Computed values

Calculations on C$_{18}$H$_{12}$Br$_4$ (P$\bar{1}$, no. 2) (at p = 2 GPa) with BEEF-vdW yield a volume of 12.2 Å³/atom.
With DFT-r2SCAN, we obtain for Si$_3$Mo$_2$C$_2$N$_3$ (R3m, no. 160) (at p = 16 GPa) a lattice constant a of 2.755 Å, a lattice constant c of 38.38 Å, a density of 6.757 g/cm³, a mean distance to the nearest neighbour of 1.959 Å and a mean distance from the Si site to its 6 nearest neighbours of 1.921 Å.
With PBEsol+D3(BJ), we obtain for RbNa$_2$Ag$_3$P$_2$ (R$\bar{3}$m, no. 166) a hole mass (harmonic mean over directions) of 0.155 m_e.
Calculations on CuAgSn$_6$ (R$\bar{3}$, no. 148) with DFT-PBEsol (remark: without LO-TO splitting) yield a highest zone-center phonon of 195 cm-1.
Calculations on AgZn2ScSe4 (Pm) with DFT-PBEsol yield a volume of 24.5 Å³/atom.
With mBJ, we obtain for ordered Na$_2$AgI$_{2.5}$Cl$_{0.5}$ (C2/m, no. 12) a calculated band gap of 3.68 eV.
With r2SCAN+D3(BJ), we obtain for naphthalene (C$_{10}$H$_8$) (at p = 0.5 GPa) a calculated band gap of 3.15 eV. As measured, C10H8 (P21/c) at ambient pressure has a band gap of 5.0 eV (lower end of the quoted range of measured gaps).
With DFT-PBEsol, we obtain for Sr$_2$Cu$_2$CoO$_2$Se$_2$ (I4/mmm, no. 139) a density of states within about 0.2 eV of the Fermi level of 0.482 states/eV per atom, a spin polarisation near the Fermi level of -74.15 % and a largest spin moment on one atom of 1.888 μB.
Calculations on rock-salt yttrium arsenide with DFT-HSE06 yield a density of states within about 0.2 eV of the Fermi level of 0.062 states/eV per atom.
Calculations on MgHg$_2$Zn$_3$Te$_6$ (Pmm2, no. 25) with DFT-r2SCAN yield an electron effective mass of 0.09 m_e.
Calculations on ordered Hf$_{0.25}$Zr$_{0.75}$TiGe (Amm2, no. 38) (-3.6% (010) biaxial strain, out-of-plane dimension fixed) with DFT-r2SCAN yield a mean distance to the nearest neighbour of 2.641 Å, a shortest distance from Hf to its first shell of neighbours of 2.678 Å and a longest distance from Hf to its first shell of neighbours of 2.772 Å.
With DFT-r2SCAN, we obtain for ordered Ta$_{0.75}$Nb$_{0.25}$C (Fmm2, no. 42) a density of states within about 0.2 eV of the Fermi level of 0.795 states/eV per atom.
Calculations on ordered SrPt$_2$Ga$_{1.5}$Al$_{0.5}$ (P$\bar{4}$m2, no. 115) (uniaxial strain ∥ [001]: +2%) with DFT-r2SCAN yield a mean transverse strain of -0.786 %.
With DFT (LDA), we obtain for CaPbSeS (P4mm) an electron effective mass of 0.12 m_e.
Calculations on Ti$_6$In$_2$N (P$\bar{3}$m1, no. 164) (at p = 3 GPa) with DFT-HSE06 yield a volume of 15.7 Å³/atom.
Calculations on C$_4$H$_{12}$Br$_4$FeP (F$\bar{4}$3m, no. 216) ((001) plane strained biaxially by +1%) with HSE06+D3 (remark: doubtful: the step to a band edge, which was taken from another method's bands, may not hold here) yield a calculated band gap of 3.21 eV.